Computed values

According to HISS, Ge3Pb3C2 (Pmm2) has a calculated band-gap energy of 0.00 eV.
According to HSE06+D3(BJ), GaCl (Cmcm) (+0.8% uniaxial strain along [001]) (remark: doubtful: it relaxed to a cell whose proportions differ from the given one's by over 8%) has a calculated band-gap energy of 1.27 eV.
Experiment gives unstrained Ag2BaSiS4 (I-42m) a band gap of 2.32 eV (powder, diffuse reflectance). According to HSE, Ag2BaSiS4 (I222) (on the lattice of BaAg2SiSe4) has a calculated band-gap energy of 1.90 eV.
According to HSE, LiRbO6 (C2/m) has a calculated band-gap energy of 0.00 eV.
As measured, HfSe2 (P-3m1) has a band gap of 1.1 eV. At the r²SCAN0 level, 1T-HfSe2 shows a calculated band-gap energy of 2.07 eV.
At the vdW-DF-cx level, Li4Pt2Ba (I4/mmm) (on the lattice of BaPt2Au4) shows a calculated band-gap energy of 0.00 eV.
According to r²SCAN, RbAg3Te2 (P-3m1) (+1.6% biaxial strain in the (0001) plane, other dimensions held) has a calculated band-gap energy of 2.05 eV.
According to SCAN, Mg5SeTe4 (I-4m2) (-3% biaxial strain in the (001) plane, other dimensions held) has a calculated band-gap energy of 2.89 eV.